Calculations on cubic Ca6Zn2N (space group Fm-3m, No. 225) with HSE06 yield a calculated bandgap of 0.0 eV.

With HSE06, we obtain for hexagonal CaLaGdCu6 (space group P6/mmm, No. 191) a calculated bandgap of 0.0 eV.

Calculations on orthorhombic WMo3S6Se2 (space group Imm2, No. 44) (shear strain of +5.4% between the [001] and [100] directions) with r2SCAN+SOC yield a calculated bandgap of 0.8 eV.

Calculations on orthorhombic Al3In3P2Bi3Sb (space group Pmm2, No. 25) with HSE06 yield a calculated bandgap of 0.0 eV.

Calculations on ScTiN2 (space group P4/mmm) (on the lattice of ScZrN2) with r2SCAN yield a calculated bandgap of 0.0 eV.

With evGW0@r2SCAN, we obtain for monoclinic In3AsS3 (space group Cm, No. 8) a calculated bandgap of 1.5 eV.

Calculations on rhombohedral Li7NbO6 (space group R3, No. 146) with rVV10 yield a calculated bandgap of 3.8 eV.

Experiment gives unstrained VO2 (monoclinic M1, P21/c) a band gap of 0.6 eV. Calculations on paramontroseite VO2 (space group Pnma) (+1% uniaxial strain along [001]) with LDA yield a calculated bandgap of 0.0 eV.

Calculations on monoclinic C2H4O2SSe (space group Pc, No. 7) (at p = 3 GPa) with HSE06+D3(BJ) yield a calculated bandgap of 4.1 eV.

With MN15-L, we obtain for orthorhombic CH3SiNO (space group Pnma, No. 62) (at p = 6 GPa) a calculated bandgap of 6.3 eV.

With DD-r2SCANH, we obtain for orthorhombic calcium zirconium trioxide (space group Pnma, No. 62) (at p = 8 GPa) a calculated bandgap of 6.6 eV.

With TM, we obtain for orthorhombic Ta2NbWSe8 (space group Pmm2, No. 25) a calculated bandgap of 0.0 eV.